Simulation summary

According to GGA-PBEsol, a neutral Co-on-Sn antisite in Zr3CoAl3Sn2 (P31m) (27-atom cell) (remark: doubtful: the cells may be in different spin or electronic states, so their differences needn't come from the stated change) has a DOS near EF (about ±0.4 eV) of 0.642 states/eV per atom.

According to PBEsol+D3, a neutral In-on-As antisite defect (site 1 of 4) in As4GaIn3 (P3m1, No. 156) (cell size N_atoms = 32) has a calculated energy gap between occupied and unoccupied states of 0.000 eV.

At the SCAN+rVV10 level, C2KRb (Pnma, No. 62) (remark: doubtful: it includes the strain energy of another functional's geometry) shows a formation energy from the elements of 0.13 eV atom⁻¹.

At the MS2 level, C3Cu2K2Si (I4mm, No. 107) (remark: doubtful: it includes the strain energy of another functional's geometry) shows a formation energy from the elements of 0.62 eV atom⁻¹.

According to r²SCAN, a neutral missing Pb atom in a sheet of F4In2Pb (cell size N_atoms = 28) has a vertical distance between the top and bottom atoms of 5.790 Å, a mean outward relaxation of the nearest neighbours around the defect of 0.257 Å and a largest host-atom relaxation distance of 0.614 Å.

At the HISS level, the (11-20) facet of MgN2Zn2 (P-3m1, No. 164) (d_slab = 9.9 Å) shows a calculated VBM–CBM gap of 2.12 eV.

According to optB88-vdW, I on the Se site in Co3Se2Sn2 (R-3m, No. 166) (sublattice concentration 1/8) (remark: doubtful: the smearing may have much effect on the result) has a net spin magnetisation per cell of 4.052 Bohr magnetons and a maximum atom-resolved spin moment of 0.398 Bohr magnetons.

According to LDA+U, the (11-20) surface of O3-NaCoO2 (R-3m) (5.8 Å film) (remark: doubtful: the gap is so narrow that the bands may be crossed or inverted) has a calculated VBM–CBM gap of 0.05 eV.

At the GGA-PBEsol level, the (11-20) facet of CuGeU (P-6m2, No. 187) (d_slab = 4.1 Å) shows a magnetic moment per atom of 0.79 μB/atom.

According to GGA-PBEsol, a neutral Pt vacancy (site 2 of 3) in FeCo4Pt5 (Pmmm) (40-atom cell, from the pure elements) has a defect formation enthalpy ΔHf of 2.32 eV.

At the HSE level, neutral interstitial La in Ga2La6NO (Fm-3m, No. 225) (cell size N_atoms = 30) shows a DOS near EF (about ±0.4 eV) of 0.537 states/eV per atom.

At the PET-OMAD-S (machine-learned potential) level, a neutral missing Hf atom (15-fold site) in GaHf3N (Cmcm, No. 63) (30-atom supercell, referenced to the pure elements) shows a defect formation enthalpy ΔHf of 3.02 eV.

At the DFT-LDA level, an atomically thin sheet of S2Zr (R-3m, No. 166) (1-layer) shows a VBM depth below vacuum of 6.55 eV. As measured, S2Zr (P-3m1) has an ionisation energy of 6.9 eV (single crystal, (001) face, photoemission threshold).

At the r²SCAN level, Ba2CaO6W (C2/m, No. 12) shows a lattice constant a of 10.30 Å, a lattice parameter b of 5.943 Å, a c-axis length of 5.978 Å, a calculated density of 6.617 g/cm3, a mean NN distance of 2.133 Å and a conventional unit-cell parameter β of 125.4 degrees.

According to LAK, Ir3Se2Te4 (C2/m) (remark: doubtful: it includes the strain energy of another functional's geometry) has a formation energy from the elements of -0.35 eV atom⁻¹.

At the r²SCAN level, a neutral missing Fe atom (4-fold site) in Al3B2Fe5 (P4/mbm, No. 127) (cell size N_atoms = 40) (remark: doubtful) shows a DOS near EF (about ±0.4 eV) of 0.545 states/eV per atom, a spin polarisation near the Fermi level of -41.50 %, a net spin magnetisation per cell of 24.68 Bohr magnetons and a maximum atom-resolved spin moment of 1.808 Bohr magnetons.

At the GGA-PBEsol level, Al substituting for Ga in SrMgZnGa2 (I-4m2) (10% Al) shows a DOS near EF (about ±0.4 eV) of 0.421 states/eV per atom.

At the MACE-MPA-0 (machine-learned potential) level, Ni on the Al site (site 3 of 3) in Ag4Al3 (I4mm, No. 107) (sublattice concentration 1/15) shows a substitution energy E_sub of -0.88 eV.

At the HSE level, a neutral Mg-on-La antisite defect in CuLaMg4 (P-62m, No. 189) (cell size N_atoms = 54) shows a DOS near EF (about ±0.4 eV) of 0.489 states/eV per atom.

At the BEEF-vdW level, Fe2PdPtSb4Ti4 (I-4, No. 82) (remark: doubtful) shows a hole conductivity effective mass (directional harmonic mean) of 0.726 m_0.

At the HSEsol level, a neutral Ta vacancy (next to 12 Co, 3 Ta and 1 W) in Ta2NbWCo8 (P3m1) (36-atom cell) shows a DOS near EF (about ±0.4 eV) of 0.542 states/eV per atom, a spin polarisation near the Fermi level of -10.03 %, a net spin magnetisation per cell of 50.87 Bohr magnetons and a maximum atom-resolved spin moment of 2.177 Bohr magnetons.

According to HSE, the (11-20) facet of HgS3SeZn3 (R3m, No. 160) (d_slab = 3.9 Å) has a mean NN distance of 2.305 Å, a film thickness measured between the outermost atomic centers of 2.558 Å and a min. internuclear distance of 2.257 Å.

According to HSE, the (010) facet of K2RbSb3Sn (Cm, No. 8) (d_slab = 4.3 Å) has an EA of 2.66 eV.

According to r²SCAN, SrCuGaN (P4/nmm) has a DOS near EF (about ±0.4 eV) of 0.279 states/eV per atom.

According to r2SCAN+SOC, Hf substituting for Zr (site 2 of 2) in Zr2Ta2WC5 (Cm) (1 in 6) has a DOS near EF (about ±0.4 eV) of 0.281 states/eV per atom.

At the HSEsol level, Se on the N site in Hf3NZn3 (Fd-3m, No. 227) (sublattice concentration 1/4) shows a DOS near EF (about ±0.4 eV) of 0.449 states/eV per atom.

According to HSE, CuSc2Si3 (Fmmm, No. 69) has a DOS near EF (about ±0.4 eV) of 0.259 states/eV per atom.

At the GGA-PBEsol level, a neutral Cu vacancy in La2Au3Cu (Pmm2) (24-atom cell) shows a DOS near EF (about ±0.4 eV) of 0.708 states/eV per atom.

At the r²SCAN level, Sn on the Si site (site 4 of 9) in C2Ge5Si9 (Pm, No. 6) (sublattice concentration 1/18) shows a lattice constant a of 6.471 Å, a lattice parameter b of 3.750 Å, a c-axis length of 12.40 Å, an average distance from the dopant site to its 4 nearest neighbors of 2.503 Å and a change in cell volume per atom of 2.087 %.

At the rVV10 level, neutral interstitial P in AlIn2P3 (Pm, No. 6) (24-atom supercell, referenced to the pure elements) (remark: doubtful: it includes the strain energy of another functional's geometry) shows a defect formation enthalpy ΔHf of 3.06 eV.

At the HSE level, a neutral Tl-on-K antisite defect in Br4KRb2Tl (P2/m, No. 10) (cell size N_atoms = 32) shows a calculated maximum gap around the Fermi energy of 4.587 eV and a calculated energy gap between occupied and unoccupied states of 4.587 eV.

At the r²SCAN level, the (11-20) facet of FrLuS2 (P63/mmc, No. 194) (d_slab = 9.9 Å) shows a VBM depth below vacuum of 4.00 eV.